WO3 (Pbcn), -3% biaxial strain in the (001) plane | HSE | calculated bandgap 2.80 eV [expt.: unstrained WO3 (phase not stated): band gap = 2.7 eV (indirect, approximate)]
CuZnHgBS4 (I-4), on the lattice of CuZnHgBSe4 | HSE | calculated bandgap 1.37 eV
C8H9NSe (P-1, No. 2), +1.5% biaxial strain parallel to (001) | rVV10 | E_strained − E_unstrained 0.087 meV atom⁻¹ | average of the two in-plane principal stresses (tension taken as positive) 0.105 GPa
TaSi2 (Pnma) | GGA-PBEsol | calculated bandgap 0.00 eV [expt.: TaSi2 (P6422): band gap = 0 eV (a metal, no gap)]